Computed values

[MACE-MPA-0 (machine-learned potential)] In3AuO6 [P-1]: Debye characteristic temperature from elastic data = 347.6 K
[DFT-r2SCAN] AuCaSrSb [F-43m, #216]: ρ_calc = 6.487 g/cm³, average distance from each atom to its closest neighbor = 3.335 Å, a-axis lattice constant = 7.703 Å, average distance from the Sb site to its 8 nearest neighbors = 3.335 Å
[DFT-PBEsol] half-Heusler ZnLiAs: calculated band-gap energy = 0.68 eV; vs measured: band gap = 1.51 eV
[EAM (force field)] AgCuTi [P63/mmc, #194]: transverse sound velocity vt of the polycrystalline aggregate = 1.908 km s⁻¹, Debye characteristic temperature from elastic data = 254.2 K
[DFT-HSE06] AgTlS [P3m1], on the lattice of KTlS: calculated band-gap energy = 1.02 eV
[DFT-r2SCAN] Mg5Sn3Se8 [R-3m]: me* = 0.23 m_0
[PET-MAD-S 1.6 (machine-learned potential)] CdAu2SiTe4 [I-42m, #121] (remark: without LO-TO splitting): highest optical phonon frequency at Γ = 327 1/cm
[PBEsol+D4] zincblende CdS [F-43m, #216] (remark: doubtful): ε(0) = 9.6; vs measured: CdS (P63mc): static permittivity = 9.02 (single crystal, 300 K, component for shear acoustic mode)
[SCAN] Al6CuRu [Fm-3m, #225]: calculated band-gap energy = 0.00 eV
[PET-OMat-S (machine-learned potential)] ordered Ge2.5Si0.5N4 [F-43m, #216], +1.5% biaxial strain in the (111) plane: isotropic average of the lattice thermal conductivity tensor at 300 K = 25.78 W m⁻¹ K⁻¹, 300 K lattice thermal conductivity (LTC) transverse to the c axis = 25.29 W m⁻¹ K⁻¹, κph ∥ c at 300 K = 26.75 W m⁻¹ K⁻¹, average κL at 300 K (isotopically pure) = 27.00 W m⁻¹ K⁻¹
[DFT-r2SCAN] BaSr3Al8 [P3m1]: atomic volume = 24.2 A^3/atom
[DFT-r2SCAN] ZnAl2SnBi4 [I-42m]: minimum optical phonon frequency ω_min at the Γ point (imaginary modes negative) = 37.67 1/cm
[DFT-HSE06] B7NAs6 [R3, #146]: calculated band-gap energy = 2.26 eV
[evGW@r2SCAN] gamma-GaSe [R3m, #160]: calculated minimum direct band gap = 2.488 eV; vs measured: band gap = 2.0 eV
[DFT (LDA)] TlKRb2Br4 [P2/m, #10] (remark: doubtful): hole effective mass (harmonic mean over directions) = 1.074 m_0
[WC] NbTiHfN3 [I4mm, #107] (remark: doubtful: it includes the strain energy of another functional's geometry): formation enthalpy = -1.64 eV atom⁻¹
[HISS] BaPt2As [I-42d], -3% uniaxial strain along [110]: atomic volume = 27.4 A^3/atom
[PBEsol+SOC] chalcopyrite SnZnN2 (remark: without LO-TO splitting): highest optical phonon frequency at Γ = 640 1/cm
[DFT-r2SCAN] ordered Ga0.25Al0.75P0.5Sb0.5 [R3m, #160], +3.6% shear strain between [11-20] and [1-100] (remark: doubtful: the gap is so narrow that the bands may be crossed or inverted): calculated band-gap energy = 0.04 eV
[DFT-r2SCAN] ordered KSbS0.5Se1.5 [P1, #1]: atomic volume = 32.7 A^3/atom
[mTASK] ScAcNa2Se4 [P2/m, #10]: me* = 0.89 m_0
[DFT (LDA)] SrCO3 [R3m, #160]: calculated minimum direct band gap = 4.447 eV
[PET-OMAD-S (machine-learned potential)] GaPdSrBa [R3m, #160], at 6 GPa: minimum optical phonon frequency ω_min at the Γ point (imaginary modes negative) = 86.02 1/cm
[MACE-MPA-0 (machine-learned potential)] GaPdY2 [Amm2, #38] (remark: without LO-TO splitting): highest optical phonon frequency at Γ = 163 1/cm